[r2SCAN] intermetallic Mg2Zr (C2/m), (001) surface plane: surface energy = 0.90 J/m2
[r2SCAN] bismuth magnesium indium oxide (Bi16Mg7InO48) (Fmmm), (100) surface plane: surface energy = 1.05 J/m2
[r²SCAN+rVV10] Ag2HgGeSeS3 (Cm), (001) surface plane: surface energy = 0.42 J/m2
[r2SCAN] rhombohedral BaTiO3: bulk modulus = 115 GPa [experiment: bulk modulus = 124 GPa (rhombohedral perovskite, 175 K, high-pressure neutron powder diffraction)]